According to PET-OMat-S (machine-learned potential), Ta2Ir5Co [Amm2] (-1% biaxial strain in the (001) plane) has a volume per atom of 15 Å3/atom.
According to DFT-r2SCAN, trizinc dinitride [#139] has an average DOS within approximately ±0.2 eV of the Fermi level of 0.064 states/eV per atom.
According to MN15, Ga6N2P3As [#156] ([1-100], [0001] shear strain component = +3%) has a calculated minimum direct band gap of 1.317 eV.
According to DFT-PBEsol, MgZrCoRh [#111] has a bulk modulus K of 149 GPa.
Experimentally, unstrained C6H4S4 (P21/c) has a volume of 13.85 Å³/atom (98 K, diffraction). At the rVV10 level, alpha-tetrathiafulvalene (C6H4S4) [P21/c] (+1% biaxial strain in the (001) plane) shows a volume per atom of 14 Å3/atom.
At the DFT-HSE06 level, NbInF3 [#221] (remark: doubtful: the cell is unstable against strain in DFT) shows a C11 of -23.37 GPa, a C12 of 129.2 GPa and a C44 of -124.2 GPa.
According to BEEF-vdW, Pt2Se3 [#166] has a ΔHf of -0.3 eV/atom.
At the DFT-PBEsol level, Zn2CdHg2Se2Te3 [P1] (P1 order with 54% unlike pairs) shows a volume per atom of 29 Å3/atom.
At the DFT-PBEsol level, Ba2Li4Sn2SeS5Te2 [#8] shows an effective mass of electrons of 0.47 m₀.
At the DFT-HSE06 level, Sc2SeTe2 [#166] ((0001)-plane biaxial strain: +2.4%) shows a calculated minimum direct band gap of 1.763 eV.
According to LAK, ScIrCoGe [#216] (P = 15 GPa) has an average DOS within approximately ±0.2 eV of the Fermi level of 0.264 states/eV per atom, a mean magnitude of the group velocity on the Fermi surface of 5.481 10⁵ m/s, a spin polarisation of the electronic states near the Fermi level of 87.76 % and a highest spin magnetic moment among all atomic sites of 1.323 Bohr magnetons.
At the RPA@r2SCAN level, BS [P63mc] shows a structural energy difference relative to the R-3m form of 1012 meV/atom.
According to DFT-PBEsol, Zn2MgSi2O7 [P-421m] has an effective mass of electrons of 0.36 m₀.
According to DFT-PBEsol, Zr3Fe2Co [#123] has an average DOS within approximately ±0.2 eV of the Fermi level of 0.741 states/eV per atom, a spin polarisation of the electronic states near the Fermi level of 34.70 %, a highest spin magnetic moment among all atomic sites of 0.495 Bohr magnetons, a magnetocrystalline anisotropy energy (positive for an easy axis) of 0.001 meV/atom, a Ku of 0.008 MJ/m³ and an orbital moment m_orb of the most strongly magnetic element of 0.009 Bohr magnetons.
According to DFT-PBEsol, TiPt3Au2 [Cmmm] has a bulk modulus K of 229 GPa.
According to DFT (LDA), KP3O8 [#12] has a mh* (harmonic average over directions) of 1.868 m₀.